{"compound": "rutile SnO2", "space_group": "P42/mnm, #136", "system": "[110]–[001] shear strain: +1.5%", "lab value": "unstrained SnO2 (P42/mnm): band gap 3.5 eV (approximate)", "method": "HSE06", "remark": "doubtful: two programs disagree under PBEsol", "theoretical band gap [eV]": 2.90}
{"compound": "RbScGaF7", "space_group": "Amm2, #38", "system": "-1.2% strain applied along the [001] axis", "method": "HSE06", "theoretical band gap [eV]": 7.24}
{"compound": "Y2Ni6AlTl3", "space_group": "C2/m, #12", "system": "+3% isotropic strain within the (100) plane", "method": "PBEsol", "theoretical band gap [eV]": 0.00}
{"compound": "cubic perovskite BaBiO3", "system": "at 2 GPa", "method": "SCAN", "theoretical band gap [eV]": 0.00}
{"compound": "EuHg", "space_group": "Pm-3m, #221", "method": "HSE12s", "theoretical band gap [eV]": 0.00}
{"compound": "SrZn2YTe4", "space_group": "P2/m", "method": "AM05", "theoretical band gap [eV]": 0.00}
{"compound": "C5FeO5", "space_group": "C2/c, #15", "method": "HSE06+D3", "theoretical band gap [eV]": 4.90}
{"compound": "Cu3FeS4", "space_group": "I-42m", "method": "HSE06", "theoretical band gap [eV]": 0.00}
{"compound": "Sc5NiAg4", "space_group": "P4/mmm, #123", "method": "MS1", "theoretical band gap [eV]": 0.00}
{"compound": "Ag3Cd", "space_group": "Pm-3m, #221", "method": "HSE03", "theoretical band gap [eV]": 0.00}
{"compound": "MgLa2NiIn", "space_group": "P4/mmm, #123", "system": "[110]–[001] shear strain: +3%", "method": "HSE06", "theoretical band gap [eV]": 0.00}
{"compound": "MgBr2", "space_group": "Fm-3m, #225", "lab value": "MgBr2 (P-3m1): band gap 8.2 eV", "method": "GAM", "theoretical band gap [eV]": 1.53}
{"compound": "GaAl3SbAs3", "space_group": "P3m1, #156", "system": "+2.4% isotropic strain within the (0001) plane", "method": "SCAN0", "theoretical band gap [eV]": 1.28}
{"compound": "CaZn7O12", "space_group": "Im-3, #204", "method": "HSE06", "theoretical band gap [eV]": 0.00}
{"compound": "Cu2CdHfSe4", "space_group": "Aem2", "method": "LDA", "remark": "doubtful: the gap is so narrow that the bands may be crossed or inverted", "theoretical band gap [eV]": 0.04}
{"compound": "Mg3Cd2HgTe6", "space_group": "Cm", "system": "-3% uniaxial strain along [100]", "method": "HSE06", "theoretical band gap [eV]": 1.71}
{"compound": "Pb2CdBeTe4", "space_group": "P3m1, #156", "method": "PBEsol", "theoretical band gap [eV]": 0.45}
{"compound": "Au2InBi", "space_group": "P4/mmm", "system": "-1.5% uniaxial strain along [100]", "method": "PBEsol+D3", "theoretical band gap [eV]": 0.00}
{"compound": "Ca2RuCoSn4", "space_group": "Amm2, #38", "system": "+1.5% isotropic strain within the (001) plane", "method": "HSE06", "theoretical band gap [eV]": 0.00}
{"compound": "Hf2FeN", "space_group": "P63/mmc", "method": "PBEsol+DMFT", "theoretical band gap [eV]": 0.00}
{"compound": "SO2", "space_group": "Aea2, #41", "system": "at 1 GPa", "method": "GW (G0W0@r²SCAN)", "theoretical band gap [eV]": 6.43}
{"compound": "TlCrF6", "space_group": "R-3, #148", "system": "-0.75% isotropic strain within the (0001) plane", "method": "SOGGA11-X", "theoretical band gap [eV]": 6.12}
{"compound": "BiNi2GaO6", "space_group": "R3, #146", "system": "-1.2% isotropic strain within the (11-20) plane", "method": "PBEsol", "theoretical band gap [eV]": 0.00}
{"compound": "CsCl-type SnTe", "system": "at 4 GPa", "lab value": "SnTe (Fm-3m) at ambient pressure: band gap 0.18 eV", "method": "HSE06", "theoretical band gap [eV]": 0.00}
{"compound": "ScO2", "space_group": "C2/m", "system": "-2.4% biaxial strain in the (001) plane", "method": "HSE06", "theoretical band gap [eV]": 5.10}
{"compound": "Ca3SiO", "space_group": "Imma", "system": "+2% uniaxial strain along [100]", "lab value": "unstrained Ca3SiO (Imma): band gap 0.87 eV (powder, diffuse reflectance)", "method": "MS-B86bl", "theoretical band gap [eV]": 0.45}
{"compound": "InAl2B2As5", "space_group": "C2, #5", "system": "Cm ordered phase, 53% dissimilar pairs", "method": "MN15", "theoretical band gap [eV]": 2.22}
{"compound": "CdSn4S2Te3", "space_group": "I4/mmm, #139", "method": "HSE06", "theoretical band gap [eV]": 0.00}
{"compound": "SbIn3S4Te2", "space_group": "Cm, #8", "method": "HSE06", "theoretical band gap [eV]": 2.29}
{"compound": "Mg6MnAs2", "space_group": "P-62m, #189", "system": "+0.75% strain applied along the [0001] axis", "method": "TM", "theoretical band gap [eV]": 0.00}
{"compound": "Föppl-structure LiO", "system": "-1.5% strain applied along the [1-100] axis", "lab value": "unstrained LiO (P63/mmc): optical gap 3.0 eV (powder, 295 K, UV/Vis diffuse reflectance)", "method": "DD-r²SCANH", "theoretical band gap [eV]": 6.59}
{"compound": "Sb4SSe3Te2", "space_group": "R3m, #160", "method": "rev-vdW-DF2", "theoretical band gap [eV]": 0.26}